Simulation summary

* Y₂MnH₆ [#225]: DFT-r2SCAN largest site-resolved magnetic moment 0.38 Bohr magnetons, volume magnetization μ0M 0.09 T, magnitude of the spin polarisation of the Fermi-level density of states 54 %, E(lowest non-FM order) − E(FM) 37 meV per magnetic atom
* rubidium ferrite (RbFeO₂) [#33]: r2SCAN+U+rVV10 largest site-resolved magnetic moment 3.67 Bohr magnetons, volume magnetization μ0M 0.00 T, E(lowest non-FM order) − E(FM) -334 meV per magnetic atom [experiment: RbFeO2 (Pbca): ordered moment = 3.925 μB (for Fe, neutron powder diffraction)]
* Mn₃Cr₂N₅ [#36]: r2SCAN+rVV10 largest site-resolved magnetic moment 3.56 Bohr magnetons, volume magnetization μ0M 0.00 T, magnitude of the spin polarisation of the Fermi-level density of states 0.0 %, E(lowest non-FM order) − E(FM) -136.8 meV per magnetic atom
* Fe2As [P4/nmm]: DFT-r2SCAN largest site-resolved magnetic moment 2.94 Bohr magnetons, volume magnetization μ0M 0.00 T, magnitude of the spin polarisation of the Fermi-level density of states 0.0 %, E(lowest non-FM order) − E(FM) -5 meV per magnetic atom [experiment: ordered moment = 2.05 μB (for Fe, 290 K, Fe II site)]